{"compound": "FeAl3", "space_group": "P42/mnm", "method": "PBEsol, at 300 K with vibrations", "volume at 300 K with vibrations by PBEsol [Å³ per atom]": 15.38}
{"compound": "In₄Pt₂Y₅", "space_group": "Pbam", "method": "PBEsol, at 300 K with vibrations", "volume at 300 K with vibrations by PBEsol [Å³ per atom]": 23.87}
{"compound": "PtThGe", "space_group": "P6₃mc", "method": "PBEsol, at 300 K with vibrations", "volume at 300 K with vibrations by PBEsol [Å³ per atom]": 21.35}
{"compound": "W₃Ta₄", "space_group": "I4/mmm", "method": "PBEsol, at 300 K with vibrations", "volume at 300 K with vibrations by PBEsol [Å³ per atom]": 16.77}
{"compound": "V₂Nb", "space_group": "Fd3̄m", "method": "PBEsol, at 300 K with vibrations", "volume at 300 K with vibrations by PBEsol [Å³ per atom]": 14.83}
{"compound": "Li₂NaAs", "space_group": "Fm3̄m", "method": "PBEsol, at 300 K with vibrations", "volume at 300 K with vibrations by PBEsol [Å³ per atom]": 16.82}
{"compound": "Mg13TlPb5", "space_group": "P3m1", "method": "PBEsol, at 300 K with vibrations", "volume at 300 K with vibrations by PBEsol [Å³ per atom]": 26.40}
{"compound": "Sc4Pt7Ga6", "space_group": "Im-3m", "method": "PBEsol, at 300 K with vibrations", "volume at 300 K with vibrations by PBEsol [Å³ per atom]": 16.31}
{"compound": "Bi₂Ba₄O", "space_group": "I4mm", "method": "PBEsol, at 300 K with vibrations", "volume at 300 K with vibrations by PBEsol [Å³ per atom]": 36.79}
{"compound": "rock-salt tin telluride", "method": "PBEsol, at 300 K with vibrations", "volume at 300 K with vibrations by PBEsol [Å³ per atom]": 31.60, "experimental value": "volume 31.55 Å³/atom (diffraction)"}
{"compound": "AcGdO₃", "space_group": "Pnma", "method": "PBEsol, at 300 K with vibrations", "volume at 300 K with vibrations by PBEsol [Å³ per atom]": 16.27}
{"compound": "NbTa₂N₃", "space_group": "P6̄2m", "method": "PBEsol, at 300 K with vibrations", "volume at 300 K with vibrations by PBEsol [Å³ per atom]": 10.72}
{"compound": "CuLiS", "space_group": "P4/nmm", "method": "PBEsol, at 300 K with vibrations", "volume at 300 K with vibrations by PBEsol [Å³ per atom]": 13.98}
{"compound": "Li2LuYO4", "space_group": "P21/m", "method": "PBEsol, at 300 K with vibrations", "volume at 300 K with vibrations by PBEsol [Å³ per atom]": 12.04}
{"compound": "chalcopyrite magnesium silicon arsenide", "method": "PBEsol, at 300 K with vibrations", "volume at 300 K with vibrations by PBEsol [Å³ per atom]": 23.43}
{"compound": "GaNbO4", "space_group": "P2/c", "method": "PBEsol, at 300 K with vibrations", "volume at 300 K with vibrations by PBEsol [Å³ per atom]": 10.69, "experimental value": "GaNbO4 (C2): volume 12.59 Å³/atom (diffraction)"}
{"compound": "ordered LiMg₀.₇₅Hg₀.₂₅As", "space_group": "P4̄3m", "method": "PBEsol, at 300 K with vibrations", "volume at 300 K with vibrations by PBEsol [Å³ per atom]": 20.01}
{"compound": "Ti₂ScAgTe₆", "space_group": "P3̄1m", "method": "PBEsol, at 300 K with vibrations", "volume at 300 K with vibrations by PBEsol [Å³ per atom]": 26.15}
{"compound": "NbZrSi", "space_group": "P4/nmm", "method": "PBEsol, at 300 K with vibrations", "volume at 300 K with vibrations by PBEsol [Å³ per atom]": 17.84}
{"compound": "tetragonal LaOF", "space_group": "P4/nmm", "method": "PBEsol, at 300 K with vibrations", "volume at 300 K with vibrations by PBEsol [Å³ per atom]": 15.96, "experimental value": "volume 16.32 Å³/atom (diffraction)"}
{"compound": "CrGdB₄", "space_group": "Cmmm", "method": "PBEsol, at 300 K with vibrations", "volume at 300 K with vibrations by PBEsol [Å³ per atom]": 9.76}
{"compound": "SrLiSF", "space_group": "P4/nmm", "method": "PBEsol, at 300 K with vibrations", "volume at 300 K with vibrations by PBEsol [Å³ per atom]": 17.42}
{"compound": "Rh₃CaB₂", "space_group": "P6/mmm", "method": "PBEsol, at 300 K with vibrations", "volume at 300 K with vibrations by PBEsol [Å³ per atom]": 12.94, "experimental value": "volume 12.98 Å³/atom (diffraction)"}
{"compound": "BeCN₂", "space_group": "I4̄m2", "method": "PBEsol, at 300 K with vibrations", "volume at 300 K with vibrations by PBEsol [Å³ per atom]": 9.53}